Q: What does r2SCAN+rVV10 give for Zn2BeI6 (C222)?
A: The theoretical VBM–CBM gap is 3.11 eV.

Task: estimate the r2SCAN, for the best-conducting or the mean polarisation result for SrAgO2 (P4/mmm).
Answer: photon energy for an interband contribution of 1 to the imaginary permittivity (light polarized along the best-conducting direction or polarization-averaged) 2.16 eV and first plasmon energy E_p (best-conducting or mean polarisation) 2.33 eV

Q: What does r2SCAN+rVV10 give for Na5Co2Al3O10 (R-3m)?
A: The magnetic moment per atom is 0.00 μ_B/atom.

Q: What does DFT-r2SCAN give for NaRhIrAs2 (I-4m2)?
A: The theoretical density is 7.94 g cm⁻³, the decomposition energy (negative if stable) is -9 meV atom⁻¹, the cohesive energy E_c is 4.41 eV/atom and the density of states at the Fermi level is 0.25 per eV per atom.

Task: estimate the PBEsol, at 300 K with vibrations result for ErTl3 (Pm-3m).
Answer: PBEsol volume at 300 K including vibrational effects 25.68 Å³/atom
Experimentally, it has a volume of 25.32 Å³/atom (diffraction).

Task: estimate the DFT-r2SCAN result for LaSnSbO6 (P312).
Answer: theoretical density 6.13 g cm⁻³, decomposition energy (negative if stable) -8 meV atom⁻¹ and cohesive energy E_c 5.33 eV/atom

Task: estimate the r2SCAN+rVV10 result for SnS (Cmmm).
Answer: magnetic moment per atom 0.00 μ_B/atom

Q: What does DFT-HSE06 give for NaAsS2 (Cc)?
A: The theoretical minimum vertical gap between the valence and conduction bands is 2.19 eV.
Experiment gives NaAsS2 (P21/c) a band gap of 2.23 eV.

Task: estimate the DFT-r2SCAN result for Hg2O (C2/c) (temperature: 600, doping: 20).
Answer: theoretical E_g with SOC (negative values indicate band overlap) 0.50 eV

Q: What does r2SCAN+rVV10 give for TlCu3Se2 (C2/m)?
A: The theoretical density is 7.99 g cm⁻³, the decomposition energy (negative if stable) is 24 meV atom⁻¹ and the cohesive energy E_c is 3.59 eV/atom.

Task: estimate the r2SCAN+rVV10 result for CsAgBr2 (Cmcm) (remark: without LO-TO splitting).
Answer: highest phonon wavenumber at q = 0 (without LO–TO splitting) 156 1/cm

Task: estimate the DFT-HSE06 result for CsYMo2O8 (P2/c) (remark: without LO-TO splitting).
Answer: highest phonon wavenumber at q = 0 (without LO–TO splitting) 998 1/cm

Q: What does DFT-r2SCAN give for Lu2O(CO3)2 (P4_2/m)?
A: The volume per atom is 14.5 Å³/atom.

Task: estimate the DFT-r2SCAN result for RbBr2F (Pmc2_1).
Answer: E_f -1.45 eV/atom

Task: estimate the r2SCAN+rVV10 result for RbRh2P2 (I4/mmm).
Answer: solar absorptance of a flat surface 61 %, negative of the ratio of the real to the imaginary part of the permittivity at 1064 nm 0.00, reflectance R at λ = 1064 nm 41 %, visible light transmittance of a film 10 nm thick 43 % and variation of reflectance R with polarisation at 1064 nm 14 points

Task: estimate the the Hubbard-I limit (on PBEsol, with multiplets scaled to measurement) result for CsTmS2 (P6_3/mmc).
Answer: valence state of the f-block ion (Hubbard-I limit) 3 and VB → f electron transfer energy in the Hubbard-I limit 3.5 eV

Task: estimate the DFT-r2SCAN result for Os2BeAl (Fm-3m).
Answer: TD-DFT optical penetration depth δ_p at λ = 30.4 nm 22.2 nm, TD-DFT optical penetration depth δ_p at λ = 58.4 nm 7.2 nm, TD-DFT reflectivity R at λ = 30.4 nm 1.1 % and TD-DFT reflectivity R at λ = 58.4 nm 33.9 %

Q: What does DFT-r2SCAN give for K4Li5Au (I4/mmm)?
A: The magnetic moment per atom is 0.00 μ_B/atom.

Q: What does DFT-r2SCAN give for LaIrSbO (P4/nmm)?
A: The magnetic moment per atom is 0.00 μ_B/atom.

Task: estimate the r2SCAN+rVV10, averaged at 300 K result for AsTe4I (P3m1).
Answer: direction-averaged hole mass 0.54 mₑ

Task: estimate the r2SCAN+rVV10 with independent particles and HSE06's gap result for Ba3B2Se6 (R-3c).
Answer: optical absorption coefficient α at 589 nm 0.00 per μm

Task: estimate the rev-vdW-DF2 result for AlIBr4 (C2).
Answer: theoretical VBM–CBM gap 1.54 eV

Q: What does DFT-HSE06 give for half-Heusler TiCoSb?
A: The theoretical minimum vertical gap between the valence and conduction bands is 2.40 eV.

Q: What does DFT-r2SCAN give for Rb4Ba5W7O28 (P-4)?
A: The theoretical density is 5.70 g cm⁻³, the decomposition energy (negative if stable) is 41 meV atom⁻¹ and the cohesive energy E_c is 6.05 eV/atom.